Computed values

When LiSrScF₆ (P3̄1c, trigonal) is calculated with r2SCAN, harmonic, the min ω_opt(Γ) (r2SCAN, < 0 if imaginary) is 82 cm^-1, the highest optical phonon frequency at the Gamma point calculated with r2SCAN without LO/TO splitting is 606 cm^-1, the lowest wavenumber of the cell-doubling phonons calculated with r2SCAN (negative if imaginary) is 16 cm^-1, the r²SCAN minimum phonon frequency (negative if imaginary, otherwise set to 0) is 0 cm^-1, the upper limit of the r2SCAN phonon spectrum is 609 cm^-1 and the r²SCAN mean phonon frequency is 264 cm^-1.
When CsCuO (Cmcm, orthorhombic) is calculated with DFT-r2SCAN, the calculated density is 4.51 g/cm3 and the E_hull (compound itself excluded from the hull) is -59 meV per atom.
We ran DFT-r2SCAN on Na₃LiIrO₄ (P1̄, triclinic) and found that its calculated density is 4.71 g/cm3, its E_hull (compound itself excluded from the hull) is 42 meV per atom and its cohesive energy per atom is 4.07 eV/atom.
We ran DFT-r2SCAN on Y₂Mg₃ZrSi₄ (Amm2, orthorhombic) and found that its calculated E_gap is 0.0 eV.
We ran DFT-r2SCAN on GdPt₈Sn (Amm2, orthorhombic) and found that its net magnetization is 0.7 μ_B/atom.
When CuMn₂InTe₄ (I4̄2m, tetragonal) is calculated with r2SCAN linear response, mean field, the mean-field Néel temperature T_N from linear-response theory is 221 K.
When CaCeTa₂O₈ (P2, monoclinic) (treated as non-magnetic) is calculated with DFT-r2SCAN, the ΔHf is -3.4 eV/atom.
We ran HSEsol on Be2PdS3 (P-4m2) and found that its calculated E_gap is 2.1 eV.
When MgRhBe (Pnma, orthorhombic) is calculated with DFT-PBE, the net magnetization is 0.0 μ_B/atom.
We ran DFT-r2SCAN on Gd4CBi2 (I4/mmm) and found that its maximum magnetic moment on an individual atom is 7.13 μ_B, its magnetization is 1.81 T, its absolute value of the spin polarization at EF is 89 % and its min(E_non-FM) − EFM is 18 meV per magnetic atom.
We ran DFT-PBE on VP₂O₇ (C2/c, monoclinic) and found that its maximum magnetic moment on an individual atom is 0.66 μ_B, its magnetization is 0.00 T and its min(E_non-FM) − EFM is -2 meV per magnetic atom.
When Sr2Mn2BiAs3 (Imm2) is calculated with r2SCAN+rVV10, the E_hull (compound itself excluded from the hull) is 6 meV per atom.
When Cr₅Ga₃ (I4/mcm, tetragonal) is calculated with DFT-r2SCAN, the cell volume per atom is 15 A^3/atom.
When USbP (P4/nmm, tetragonal) is calculated with r2SCAN+rVV10, the net magnetization is 0.0 μ_B/atom.
When BeAl₂O₄ (P3̄m1, trigonal) is calculated with PBE0, the ΔHf is -3.0 eV/atom. As measured, BeAl2O4 (Pnma) has a formation enthalpy of -2301 kJ/mol (298 K, Kubaschewski's thermochemical tables).
We ran DFT-HSE06 on Li₄MgN₂ (R3m, rhombohedral) and found that its calculated E_gap is 3.2 eV.
When Li₂HfBr₆ (P3̄1m, trigonal) is calculated with DFT-HSE06, the calculated minimum direct energy gap is 4.45 eV.
When Ti3AuN (Pm-3m) is calculated with DFT-PBEsol, the calculated E_gap is 0.0 eV.
We ran r2SCAN+U on LiTiCl₄ (I4̄m2, tetragonal) and found that its maximum magnetic moment on an individual atom is 0.83 μ_B, its magnetization is 0.00 T and its min(E_non-FM) − EFM is -17 meV per magnetic atom.
We ran diffusion Monte Carlo on cohesion (with LDA's fixed nodes, against r2SCAN+rVV10) on KNa₂BP₂ (I4/mmm, tetragonal) and found that its DMC correction to the cohesive energy is -0.11 eV/atom.
We ran DFT-r2SCAN on Sr2NiRhO6 (P1) and found that its calculated density is 6.06 g/cm3 and its cohesive energy per atom is 4.91 eV/atom.
When Y₃Bi₄O₈Cl₅ (P4mm, tetragonal) is calculated with r2SCAN+rVV10 (remark: or more), the largest principal value of the conduction-band effective mass tensor is 50 m_0 and the hole effective mass in the heaviest direction is 50 m_0.
When TlAu(NO₂)₂ (P1̄, triclinic) is calculated with DFT-r2SCAN, the ΔHf is -0.3 eV/atom.
When SrCrO₂ (P4/mmm, tetragonal) is calculated with DFT-r2SCAN, the calculated density is 5.27 g/cm3 and the cohesive energy per atom is 5.27 eV/atom.